Computed values

Formula, Space group, System, Theory, Remark, Result, experiment
B20 NiSi, P213, "(001) surface, 6.7 Å film", r²SCAN, -, work function 4.65 eV, NiSi (Pnma): work function 4.82 eV
GaLiO2 (1 1 0) surface, No. 123, 8.5 Å slab, PBE+D3(BJ), -, electron affinity 5.03 eV, -
SnCuO2, No. 99, -, PBEsol+D3, doubtful: it includes the strain energy of another functional's geometry, formation energy -0.82 eV per atom, -
CdBaAsF (1 0 0) surface, No. 129, 8.8 Å slab, r²SCAN, -, surface energy 0.68 J/m², -
Ga4PAsSb2, P3m1, -, PBEsol, -, lattice constant a 4.115 Å; lattice constant c 13.57 Å, -
BiSbSeTe2, -, 2D sheet, PBE, doubtful, ionization potential 5.09 eV, -
CrFeO4, -, 2D sheet, PBEsol, doubtful, density of states within about 0.4 eV of the Fermi level 0.877 states/eV per atom; spin polarisation near the Fermi level -12.71 %, -
Zr6GaTe2, P-62m, -, r²SCAN, -, density 7.348 g/cm³; mean distance to the nearest neighbour 2.866 Å; lattice constant a 7.601 Å; lattice constant c 3.940 Å; mean distance from Zr to its 11 nearest neighbours 3.159 Å, -
Ge3Si3N8, No. 9, "Sb incorporated on the Ge sublattice (Sb_Ge) (site 1 of 3), substituted fraction x = 1/6", LDA, -, calculated widest gap near the Fermi level 1.199 eV; calculated gap between filled and empty levels 0.000 eV, -
Ni2Co4Rh (11-20) surface, No. 160, 6.4 Å slab, PBE, -, calculated band gap 0.00 eV, -
Mo2S3Se, No. 164, "neutral Mo vacancy defect (Vac_Mo) (next to 6 S), 36-atom supercell", PBE+rVV10L, "doubtful: the moment doesn't fit the electron count, so bands are partly filled on this k-mesh", net spin moment of the cell 1.36 μB; largest spin moment on one atom 0.139 μB, -
TiN, No. 139, "Cl incorporated on the N sublattice (Cl_N), -1% (001) epitaxial strain, dopant fraction 1/16", PBEsol, -, lattice constant a 2.945 Å; lattice constant c 4.299 Å; mean distance from the doped site to its 6 nearest neighbours 2.326 Å; change in volume per atom 1.879 %, -
orthorhombic ZnGeN2 (0 1 0) surface, -, 6.5 Å slab, HSE06@PBE, -, calculated band gap 2.75 eV, "bulk ZnGeN2 (orthorhombic, Pna21): band gap 3.3 eV (direct)"
AlCo2Ir (0 1 0) surface, No. 71, 4.1 Å slab, PBE, doubtful: it includes the strain energy of another functional's geometry, surface energy 1.88 J/m², -
Ta2Br5Cl3, No. 8, -, PBE, -, mean electron effective mass 1.73 electron masses, -
Hg2Rb (1 0 0) surface, No. 74, 8.0 Å slab, r²SCAN, -, work function 2.65 eV, -
Li4SSe (11-20) surface, No. 166, 4.2 Å slab, PBE+D4, -, calculated smallest direct gap 3.267 eV, -
FeI2, No. 164, "neutral I vacancy defect (Vac_I), supercell of 24 atoms, under iodine-rich conditions", PET-OMat-S (machine-learned potential), doubtful: it includes the strain energy of another functional's geometry, formation energy 0.49 eV, -
GaScN2 (11-20) surface, No. 156, 5.1 Å slab, PBE, -, electron affinity 2.92 eV, -
Cs3K9In2As6, Pm, -, PBE, doubtful: the gap is so narrow that the bands may be inverted, mean electron effective mass 0.12 electron masses, -
AlGaLi2O4, No. 12, -, PBEsol, -, lowest optical phonon at the zone centre (negative if imaginary) 226.4 cm⁻¹; mean electronic relative permittivity 3.422, -
ZnCd4MgTe6, No. 8, "In incorporated on the Cd sublattice (In_Cd) (site 4 of 4), substituted fraction x = 1/12", revPBE, -, calculated widest gap near the Fermi level 0.818 eV; calculated gap between filled and empty levels 0.000 eV, -
MoWS2O2, -, 2D sheet, TPSS, doubtful: it includes the strain energy of another functional's geometry, formation energy -1.34 eV per atom, -
MoTiSi2, No. 31, -, SevenNet-l3i5 (machine-learned potential), -, shear modulus (Hill average) 62.91 GPa; Young's modulus (Hill average) 168.0 GPa; Poisson's ratio (Hill average) 0.335; longitudinal speed of sound in a polycrystal 6.669 km/s; transverse speed of sound in a polycrystal 3.321 km/s; elastic Debye temperature 454.4 K, -
ZnLi6Cl8, No. 225, "neutral interstitial Cu atom (Cu_i), 30-atom supercell", PBEsol, doubtful, net spin moment of the cell 0.111 μB; largest spin moment on one atom 0.044 μB, -
AsI3, No. 148, -, PBE+D3(BJ), -, elastic constant C44 6.58 GPa, -
RbF, Fm-3m, "(001) surface, 10.9 Å film", PBE, -, ionization potential 5.61 eV, -
thortveitite-type In2Ge2O7, C2/m, "(110) surface, 15.9 Å film", PBE, -, electron affinity 5.90 eV, -
cinnabar (HgS), No. 154, "In incorporated on the Hg sublattice (In_Hg), substituted fraction x = 1/12", PBE+D3, -, calculated widest gap near the Fermi level 0.357 eV; calculated gap between filled and empty levels 0.000 eV, undoped HgS (P3221): band gap 2.0 eV
In6PSb5, P-3m1, "(10-10) surface, 7.3 Å film", PBEsol, -, work function 4.13 eV, -
beta-PdBi2, -, "neutral Bi vacancy defect (Vac_Bi), biaxially strained by -1.2% in the (001) plane, cell of 27 atoms", rev-vdW-DF2, -, density of states within about 0.4 eV of the Fermi level 0.402 states/eV per atom, -
defect chalcopyrite CdIn2Se4, I-4, -, r²SCAN, -, formation energy -0.74 eV per atom, -